Simulation summary

crystal & space group & case & expt. & theory & remark & result \\
\hline
Fe$_2$S$_3$N & Cc & - & - & r2SCAN & - & net magnetic moment μ 0.16 Bohr magnetons per atom \\
Sn$_2$Ag$_6$Cu & P-62m & - & - & PBEsol & doubtful: the k-mesh, or the interpolation on it, may be too coarse & electronic DOS in a window of about ±0.2 eV centered on the Fermi energy 0.246 states/eV per atom \\
CuMgRbTe$_2$ & I-4m2 & - & - & TM & - & volume 28.7 Å3/atom \\
Ca3SiO & Pnma & - & band gap 0.87 eV (powder, diffuse reflectance) & evGW0@r2SCAN & - & computed E$_g$ (direct) 0.946 eV \\
LaCu2AsP & Cmmm & - & - & PET-OMat-S (machine-learned potential) & - & transverse acoustic velocity v$_T$ in polycrystalline form 2.237 km s⁻¹; Debye characteristic temperature from elastic data 285.1 K \\
V5Ru3 & P4/mmm & +2.25% biaxial strain in the (001) plane & - & PET-OMat-S (machine-learned potential) & - & elastic strain energy 16.60 meV atom⁻¹; avg. in-plane stress (+ = tension) 8.631 GPa \\
Sr4NbSb3O14 & Cm & +1% biaxial strain in the (001) plane & - & PBEsol & - & length of lattice vector a 27.73 angstrom; lattice constant b 3.995 angstrom; c 5.646 angstrom; ρ 5.484 g cm⁻³; average nearest-neighbour interatomic distance 2.052 angstrom; minimum first-shell distance around O 1.894 angstrom \\
Al4As3Sb & R3m & -2% uniaxial strain along [0001] & - & PBEsol & - & computed energy band gap 0.62 eV \\
LuCe$_3$Te$_2$SeS & Pm & in the La$_3$LuTe$_2$SeS lattice & - & PBEsol & - & electronic DOS in a window of about ±0.2 eV centered on the Fermi energy 3.144 states/eV per atom; spin polarization near E$_F$ 79.36 %; largest local spin magnetic moment μ$_{spin}$ 0.954 μB \\
TiPd3Au2 & Cmmm & - & - & LDA & doubtful: it includes the strain energy of another functional's geometry & formation energy from the elements -0.45 eV atom⁻¹ \\
Pb$_5$S$_2$SeTe$_2$ & I4mm & - & - & GW (G₀W₀@r2SCAN) & - & computed energy band gap 0.98 eV \\
Pd6S & R-3m & - & - & GFN1-xTB (tight binding) & without LO-TO splitting & highest Γ-point phonon frequency 188 cm⁻¹ \\
Sc$_2$GeAt$_2$ & R-3m & -3% (0001) biaxial strain & - & rev-vdW-DF2 & - & electronic DOS in a window of about ±0.2 eV centered on the Fermi energy 0.232 states/eV per atom; elastic strain energy 16.13 meV atom⁻¹; avg. in-plane stress (+ = tension) -2.901 GPa \\
NiCu$_3$Ti$_{12}$ & I4/mmm & +1% strain applied along the [110] axis & - & optB88-vdW & - & electronic DOS in a window of about ±0.4 eV centered on the Fermi energy 1.088 states/eV per atom \\
Ga$_3$Al$_3$Rh$_4$Ir$_2$ & Pmmm & +2.4% [100] uniaxial strain, lateral dimensions fixed & - & PBEsol & doubtful: the average over energy may be far from the value at the Fermi level itself, and can even change the other way & electronic DOS in a window of about ±0.4 eV centered on the Fermi energy 0.363 states/eV per atom \\
GaCo$_3$ & Cmcm & nonmagnetic calculation & - & HISS & - & computed energy band gap 0.00 eV \\
Ni$_6$W$_2$SiGe$_3$ & I4mm & in the W$_2$Ru$_6$SiGe$_3$ lattice & - & PBEsol & - & electronic DOS in a window of about ±0.4 eV centered on the Fermi energy 0.677 states/eV per atom \\
Y3NiIn5 & P-62m & - & - & PBEsol & - & bulk modulus B$_0$ 77 GPa \\
C$_6$Al$_2$Cl$_{10}$N$_2$S$_4$ & P-1 & - & - & LDA & doubtful & average electron effective mass 2.25 m_0 \\
Sr3Sb2O8 & R-3m & -2% biaxial strain in the (0001) plane & - & r2SCAN & - & ε$_⊥$ (normal to the (0001) plane) 1.242 % \\
NbMnPd6 & P4/mmm & - & - & OFR2 & - & volume 14.8 Å3/atom \\
GaCo$_7$ & I4/mmm & - & - & rMS-RPBEl & - & net magnetic moment μ 1.43 Bohr magnetons per atom \\
ordered Mg$_{0.5}$Zn$_{0.5}$S & P-4m2 & +1.5% (001) biaxial strain & - & LDA & - & elastic strain energy 1.977 meV atom⁻¹; avg. in-plane stress (+ = tension) 1.065 GPa \\
CS14 & R-3m & - & volume 25.30 Å³/atom (diffraction) & rVV10 & - & volume 25.3 Å3/atom \\